r2SCAN run on UTi2H6 (uranium titanium hydride) [R3] finished: formation energy per atom = -0.46 eV atom⁻¹
r2SCAN run on NbCoP [P63/mmc] finished: density = 7.58 g/cm3, energy relative to competing phases = 215 meV per atom, cohesive energy per atom = 5.51 eV atom⁻¹, DOS at EF = 0.76 per eV per atom
r2SCAN run on YbBeSn [P63mc] finished: G-modulus = 45 GPa, E = 108 GPa
r2SCAN run on Ca2SiTeO6 [Cmc21] finished: calculated energy band gap = 3.88 eV
PBE with spin-orbit coupling in second variation run on Ni-Pd compound Ni7Pd [P4/mmm] finished: MCA constant K from DFT-PBE = -0.05 MJ/m³, MAE per magnetic atom (PBE) = -0.004 meV, GGA-PBE orbital moment μL of the atom with the largest local moment = 0.050 Bohr magnetons
r²SCAN+U run on flinkite (AsH4Mn3O8) finished: largest local moment = 4.24 Bohr magnetons, μ0M = 0.00 T, ferromagnetic stabilization energy relative to the lowest competing magnetic order = -8 meV per magnetic atom
vdW-DF-cx run on NaSmS2 (sodium samarium sulfide) [P-3m1] (remark: 4f moments left out) finished: net magnetic moment μ = 0.00 μB/atom
r2SCAN run on Li3Mn2O4 (lithium manganese oxide) [P-42c] finished: calculated minimum direct energy gap = 0.72 eV
PBE run on Pd9Te8 (palladium telluride) [Fm-3m] finished: density = 7.75 g/cm3, energy relative to competing phases = 69 meV per atom, cohesive energy per atom = 3.38 eV atom⁻¹, DOS at EF = 0.91 per eV per atom
r²SCAN+U run on ZnNi2O4 (zinc nickel oxide) [I4_1/a] finished: largest local moment = 1.00 Bohr magnetons, μ0M = 0.34 T, ferromagnetic stabilization energy relative to the lowest competing magnetic order = 7.8 meV per magnetic atom
r2SCAN run on ThCu2As2 (thorium copper arsenide) [P-3m1] finished: formation energy per atom = -0.74 eV atom⁻¹
r2SCAN run on KAgF4 (potassium silver fluoride) [I4/mcm] finished: volume per atom = 16.4 Å3/atom [lab value: volume 16.17 Å³/atom (diffraction)]
r2SCAN run on La-Pd-Al compound LaPdAl2 [Cmcm] finished: density = 5.78 g/cm3, energy relative to competing phases = 3 meV per atom, cohesive energy per atom = 4.58 eV atom⁻¹, DOS at EF = 0.47 per eV per atom
PBE run on LaCu3S3 [Cmcm] finished: calculated energy band gap = 0.62 eV
r2SCAN run on Sr2MnRuO6 (strontium manganese ruthenium oxide) [P4/mmm] finished: formation energy per atom = -2.31 eV atom⁻¹
PBE run on Li2MgAl [F-43m] finished: volume per atom = 18.2 Å3/atom
r²SCAN+rVV10 run on As2Mn5Te2 [P-3m1] finished: density = 5.44 g/cm3, energy relative to competing phases = 43 meV per atom, cohesive energy per atom = 3.59 eV atom⁻¹
r2SCAN run on Mn3S2Se [P-62m] finished: volume per atom = 17.9 Å3/atom
HSE06 run on chalcopyrite CuAlSe2 [I-42d] finished: calculated energy band gap = 2.28 eV [lab value: band gap 2.61 eV (diffuse reflectance)]
BEEF-vdW run on AgTaS3 [Cmcm] finished: formation energy per atom = -0.66 eV atom⁻¹
r²SCANh run on rock-salt CoO [Fm-3m] finished: calculated energy band gap = 2.62 eV
PET-MAD, harmonic (on a structure that the potential relaxed and DFT didn't) run on NaBaP (sodium barium phosphide) [P6_3/mmc], element: Ba finished: MLIP-predicted lowest ω_opt(Γ) (< 0 if imaginary) = -37 1/cm, ω_max(Γ) (MLIP, no LO-TO splitting) = 263 1/cm, lowest phonon frequency at cell-doubling wavevectors from a machine-learning potential (negative if imaginary) = -50 1/cm, largest imaginary phonon frequency from a machine-learning potential (given as negative, 0 if none) = -50 1/cm, phonon ω_max (MLIP) = 285 1/cm
PBE run on ZnHfF6 [Fm-3m] finished: formation energy per atom = -3.23 eV atom⁻¹
r²SCAN+U run on KCrZr2O6 (potassium chromium zirconium oxide) [P2/m] finished: volume per atom = 15.7 Å3/atom